formula, symmetry, case, functional, remark, result, measured
Al2S3, R-3, on the lattice of Cr2S3, HSE03, -, computed energy band gap 2.9 eV, unstrained Al2S3 (wurtzite): band gap = 4.1 eV (298 K)
Sr2YSbO6, Fm-3m, -, r²SCAN, -, me* 0.38 m0, -
CuZn2GaS4, I-42m, -1.5% uniaxial strain along [001], PET-OMat-S (machine-learned potential), -, average volume per atom 20 Å³/atom, "unstrained CuZn2GaS4 (I-42m): volume = 19.03 Å³/atom (299 K, diffraction)"
tin disulfide, -, 2D sheet, DFT-LDA, -, me* 0.36 m0, -
aragonite-type lanthanum borate, -, at 1.5 GPa, GGA-PBEsol, -, average volume per atom 12 Å³/atom, LaBO3 (Pnma) at ambient pressure: volume = 12.52 Å³/atom (diffraction)
Sr2TiMnO6, Fm-3m, +1.2% biaxial strain in the (001) plane, MACE-MPA-0 (machine-learned potential), -, strain energy 2.811 meV per atom; avg. in-plane stress (+ = tension) 3.110 GPa, -
LaAuCdCu intermetallic, F4̄3m, -, GGA-PBEsol, -, density 10.11 g/cm³; average nearest-neighbour interatomic distance 3.011 Å; lattice parameter a 6.953 Å; avg. NN distance at the Au site (8 neighbors) 3.011 Å, -
NaAgBr2, P3m1, -, LDA (VWN), -, direction-averaged hole mass mh (harmonic mean) 1.019 m0, -
indium gallium nitride In₃GaN₄, Pmmm, at 3 GPa, GGA-PBEsol, -, density 6.908 g/cm³; average nearest-neighbour interatomic distance 2.141 Å; first-shell ⟨d⟩ at the N site 2.519 Å, -
CsLaNi4As4, C2/m, -, r²SCAN, -, average volume per atom 20 Å³/atom, -
BaAu₅ intermetallic, P6/mmm, -, GGA-PBEsol, "doubtful: the k-mesh, or the interpolation on it, may be too coarse", average DOS within approximately ±0.2 eV of the Fermi level 0.431 states/eV per atom, -
lead hafnium titanium oxide Pb₃HfTi₂O₉, P4mm, -, MACE-MPA-0 (machine-learned potential), -, shear modulus (VRH average) 22.03 GPa; Young's modulus (Voigt–Reuss–Hill average) 59.77 GPa; elastic constant C11 181.1 GPa; elastic constant C12 83.38 GPa; elastic constant C13 59.12 GPa; elastic constant C33 49.70 GPa, -
CrB-type NiZr, -, -, r²SCAN, -, lattice parameter a 3.270 Å; unit cell dimension b 10.00 Å; lattice parameter c 4.044 Å; density 7.528 g/cm³; average nearest-neighbour interatomic distance 2.638 Å; shortest Ni–neighbor distance in the first coordination shell 2.618 Å, "a = 3.268, c = 4.101 Å (on the paper's own axes)"
HfSSe, P-3m1, -, PBE+D3(BJ), -, average volume per atom 23 Å³/atom, -
scandium aluminum nitride Sc₂AlN₃, P3̄m1, -, DFT-LDA, -, computed smallest direct gap 1.651 eV, -
Al₂PAs, R3m, -, GGA-PBE, -, lowest optical phonon frequency at Γ (imaginary shown as negative) 90.15 cm^-1, -